First-principles data

HfTaW2Ge2 (P4mm) was studied in DFT (r2SCAN), where its volume equals 16.8 Å³/atom. Within CHGNet 0.3.0 (machine-learned potential), PrNi5 (P6/mmm) is found to have a volume of 14.1 Å³/atom. Experimentally, it has a volume of 14.17 Å³/atom (diffraction). Ni8CuAu3 (P-6m2) (P = 3 GPa) was studied in MACE-MPA-0 (machine-learned potential), where its volume equals 12.8 Å³/atom. Mg3Al2S6 (R3) was studied in DFT (r2SCAN), where its volume equals 22.9 Å³/atom. Within DFT (r2SCAN), La4Ni8AgAuSb6 (I-42m) is found to have a volume of 19.7 Å³/atom. Within DFT (PBEsol), Mn3Ir4Ga (Pmmm) (-2.4% biaxial strain in the (001) plane) (remark: doubtful) is found to have a volume of 12.9 Å³/atom. Within r2SCAN+rVV10, GeClBr (C2/m) (P = 2 GPa) is found to have a volume of 25.8 Å³/atom. ZrIr7 (Fm-3m) was studied in LAK, where its volume equals 15.3 Å³/atom. Within rev-vdW-DF2, CuClI (P-1) (-0.75% uniaxial strain parallel to [100]) is found to have a volume of 25.6 Å³/atom. Within DFT (LDA), ordered Sn0.75Ge0.25Se2 (P-3m1) is found to have a volume of 24.1 Å³/atom. Within HISS, Ti2Ni4ZnAl (P-3m1) (-2.4% uniaxial strain parallel to [1-100]) is found to have a volume of 12.8 Å³/atom. Cd5Hg3Se6Te2 (R3m) (+1.5% uniaxial strain along [1-100]) was studied in Stillinger-Weber (force field), where its volume equals 29.5 Å³/atom. Within HSE06+D3(BJ), Hf2VS2Se4 (P-3m1) is found to have a volume of 21.4 Å³/atom. Within DFT (LDA), ZnHfN2 (I41/amd) is found to have a volume of 10.8 Å³/atom. V2IrCo (R-3m) was studied in MACE-MPA-0 (machine-learned potential) (remark: not the ground state), where its volume equals 13.2 Å³/atom. Within hybrid DFT (HSE06), ordered Hg0.4Mg0.6S0.2Se0.8 (R3m) (+0.8% uniaxial strain parallel to [0001]) is found to have a volume of 26.9 Å³/atom. Within SevenNet-0 (machine-learned potential), Ti2AlC MAX phase (P63/mmc) (-3% uniaxial strain parallel to [1-100]) is found to have a volume of 13.8 Å³/atom. Within DFT (LDA), Lu2TeS (R-3m) is found to have a volume of 21.8 Å³/atom. Al5NPAs3 (R3m) (P = 1.5 GPa) was studied in GFN1-xTB (tight binding), where its volume equals 19.3 Å³/atom. CoPdNi4 (C2/m) (-1.5% uniaxial strain parallel to [100]) was studied in EAM (force field), where its volume equals 11.6 Å³/atom. In2CuAu3Sn3 (P3m1) was studied in vdW-DF-C09, where its volume equals 22.9 Å³/atom. Zr5Bi4 (P63/mcm) was studied in PET-MAD-S 1.6 (machine-learned potential), where its volume equals 23.9 Å³/atom. LaFeSe3 (Pnma) (spin polarization neglected) was studied in DFT (PBEsol), where its volume equals 20.4 Å³/atom. Ni3Al (I4/mmm) was studied in BEEF-vdW, where its volume equals 11.5 Å³/atom.